SnZrHf2S8 (P2/m), bismuth atom occupying a hafnium lattice site (BiHf) (site 2 of 2), on 1 of 4 sublattice sites | PBE+D3(BJ) | lattice constant a: 6.403 Å | lattice constant b: 3.667 Å | lattice constant c: 11.46 Å | mean distance from the doped site to its 6 nearest neighbours: 2.695 Å | change in volume per atom: 2.176 %
Nb2VTaO10 (P1) | r²SCAN | mean electron effective mass: 1.66 m_e
Al5CuW2 (P4/mmm), indium atom occupying an aluminum lattice site (InAl) (next to 6 Al, 2 Cu and 4 W), on 1 of 20 sublattice sites | PBE | density of states within about 0.4 eV of the Fermi level: 0.165 states/eV per atom
Nb2CP MAX phase | rSCAN | density of states within about 0.4 eV of the Fermi level: 0.328 states/eV per atom
(10-10)-oriented wurtzite zinc monoselenide surface, thickness t = 10.3 Å | PBEsol | calculated band gap: 1.70 eV; vs experimental value: ZnSe (P63mc): band gap = 2.87 eV (at 15 K, by transmission spectroscopy, on a single crystal)
AlGaNAs (R3m), mercury atom occupying an aluminum lattice site (HgAl), on 1 of 7 sublattice sites | WC (remark: doubtful: it includes the strain energy of another functional's geometry) | substitution energy: 0.31 eV
TaAl (P4/mmm), neutral Al-on-Ta antisite, 32-atom cell | PBEsol | density of states within about 0.4 eV of the Fermi level: 0.452 states/eV per atom
Zn5Cd3S4Se4 (P1) | PBEsol | calculated widest gap near the Fermi level: 1.096 eV | calculated gap between filled and empty levels: 1.096 eV
(11-20)-oriented delafossite CoPtO2 surface, thickness t = 7.0 Å | PBE | density of states within about 0.2 eV of the Fermi level: 0.530 states/eV per atom
(11-20)-oriented iron palladium surface (R-3m), thickness t = 8.0 Å | LDA | net magnetic moment: 1.64 μB/atom
Al4P3As (R3m), S substituting for P (site 2 of 3), 1 in 12 | PBE+D4 (remark: doubtful: it includes the strain energy of another functional's geometry) | substitution energy: 0.14 eV
HfTiO4 (I-4m2), neutral Ti-on-Hf antisite, under -1.6% of biaxial strain in the (001) plane, 30-atom cell, from the pure elements | PET-MAD-S 1.6+D3(BJ) (machine-learned potential) | formation energy: 1.07 eV
W2SeTe3 (Pm), Bi substituting for Te (site 1 of 6), 1 in 12 | rev-vdW-DF2 (remark: doubtful: it includes the strain energy of another functional's geometry) | substitution energy: 1.06 eV
ferroelectric lithium metaniobate | PBEsol (remark: doubtful: the result may have an error that comes from the set-up or the analysis) | mean electron effective mass: 1.43 m_e
(010)-oriented Ta3CN2 surface (Cm), thickness t = 7.4 Å | r²SCAN | surface energy: 3.12 J/m2
MoSeTe (P6_3mc), nanosheet, 2-layer-thick film | LDA | calculated smallest direct gap: 0.770 eV
In2Al2Sb3N (Cmm2) | MACE-MPA-0 (machine-learned potential) (remark: doubtful: it relaxed to a cell whose proportions differ from the given one's by over 8%) | bulk modulus: 54 GPa
ZrHf3S8 (P-3m1), neutral hydrogen interstitial (H_i), pure-element reservoirs, 36-atom supercell | SevenNet-0+D3(BJ) (machine-learned potential) | formation energy: 0.35 eV
W (Im-3m), (110) surface, 8.9 Å film | BLYP+SOC | work function: 4.48 eV; vs experimental value: work function = 5.25 eV (bcc, (110) face, thermionic emission)
Cu2AuAsSe4 (P-42m) | PET-OMat-S (machine-learned potential) | formation energy: -0.07 eV/atom
boron monoarsenide (P6_3/mmc), nanosheet, 3-layer-thick film | rev-vdW-DF2 | cleavage energy: 0.32 J/m2
(100)-oriented polar orthorhombic zirconium oxide surface, thickness t = 10.5 Å | PW91 | ionization energy: 7.36 eV
zirconium titanate (Pc) | PBE | volume: 11.2 Å³/atom
silver chromium diselenide (R3m), (0001) biaxial strain, ε∥ = +1% | AM05 | largest spin moment on one atom: 3.222 μB; vs experimental value: unstrained AgCrSe2 (layered R3m, ordered Ag): ordered moment = 2.58 μB (for Cr, 1.5 K, neutron powder diffraction)
β-cobalt monoaluminide | EAM (force field) | volume: 10.9 Å³/atom
(110)-oriented beta-trilithium antimonide surface, thickness t = 9.3 Å | PET-OMat-S (machine-learned potential) | surface energy: 0.53 J/m2
NiAs-type CrTe (P63/mmc), (11-20) surface, 6.1 Å film | r²SCAN | density of states within about 0.4 eV of the Fermi level: 0.342 states/eV per atom | spin polarisation near the Fermi level: 91.46 % | largest spin moment on one atom: 3.971 μB
(010)-oriented Si3GeC2 surface (Cc), thickness t = 10.1 Å | PBE+D3 (remark: doubtful: it includes the strain energy of another functional's geometry) | surface energy: 1.60 J/m2
ferroelectric lithium metatantalate, neutral native lithium interstitial (Li_i), pure-element reservoirs, 40-atom supercell | LDA (remark: doubtful: it includes the strain energy of another functional's geometry) | formation energy: -0.70 eV
rhodium monosilicide, (010)-oriented film, thickness ≈ 9 Å, Ni substituted for the outermost Rh | LDA | density of states within about 0.2 eV of the Fermi level: 0.334 states/eV per atom
Si6C5Sn (Pmm2) | SCAN | density of states within about 0.4 eV of the Fermi level: 0.100 states/eV per atom
Al6NiRu (P-6m2) | LDA (remark: without LO-TO splitting) | highest zone-center phonon frequency: 416 cm-1